formula & symmetry & system & experiment & theory & remark & result \\
\hline
Be$_{2}$Ag$_{4}$SiGeTe$_{8}$ & #38 & - & - & r2SCAN & - & atomic volume 28.5 A^3/atom \\
Sn$_{5}$SSe$_{3}$Te & #107 & - & - & AM05 & doubtful: the gap is so narrow that the bands may be crossed or inverted & calculated bandgap energy 0.11 eV \\
C$_{15}$Bi$_{2}$O$_{15}$W$_{3}$ & #2 & at 1 GPa & C15Bi2O15W3 (P-1) at ambient pressure: volume = 17.61 Å³/atom (diffraction) & r2SCAN+rVV10+SOC & doubtful: the cell isn't fully relaxed & atomic volume 15.6 A^3/atom \\
Hf$_{3}$Co$_{2}$Pt$_{2}$Si$_{5}$ & #25 & - & - & r2SCAN & - & formation energy per atom -0.72 eV atom⁻¹ \\